Calculated properties

| Crystal | Symmetry | Functional | Result | measured |
|---|---|---|---|---|
| TiS3 | P21/m, #11 | rev-vdW-DF2 | volume 18.4 Å³ per atom | volume = 18.12 Å³/atom (293 K, diffraction) |
| In8Pb2Sn | R-3m, #166 | r2SCAN meta-GGA | formation energy 0.03 eV per atom | - |
| Mg2Cu | Fddd, #70 | r2SCAN meta-GGA | magnetic moment 0.00 μB per atom | - |
| CsLaSiO4 | Pnma, #62 | r2SCAN meta-GGA | volume 15.9 Å³ per atom | - |